## Ge8SiC7 (space group P3m1)
GFN1-xTB (tight binding) results
remark: doubtful: it relaxed to a cell whose proportions differ from the given one's by over 8%
atomic volume: 14.3 Å^3/atom

## LiRhS2 (space group R-3m, #166)
PET-OMat-S (machine-learned potential) results
atomic volume: 16.0 Å^3/atom

## NiSi3TiW (space group Amm2, #38)
MACE-MPA-0 (machine-learned potential) results
remark: doubtful: it relaxed to a cell whose proportions differ from the given one's by over 8%
atomic volume: 13.6 Å^3/atom

## Heusler TiCo2Sn (space group Fm-3m), -1.5% biaxial strain in the (110) plane
DFT (LDA) results
remark: doubtful
atomic volume: 13.0 Å^3/atom
experimental value: unstrained TiCo2Sn (Fm-3m): volume = 14.02 Å³/atom (diffraction)

## Hf4N4TiV (space group Cm, #8)
hybrid DFT (HSE06) results
atomic volume: 12.7 Å^3/atom

## In2Ga2STe5 (space group Cm)
hybrid DFT (HSE06) results
atomic volume: 33.1 Å^3/atom

## Ba4NiAgO8 (space group Cmmm), +1% uniaxial strain along [100]
DFT (r2SCAN) results
atomic volume: 15.4 Å^3/atom

## RuSn5U (space group P4/mmm, #123)
DFT (r2SCAN) results
atomic volume: 23.4 Å^3/atom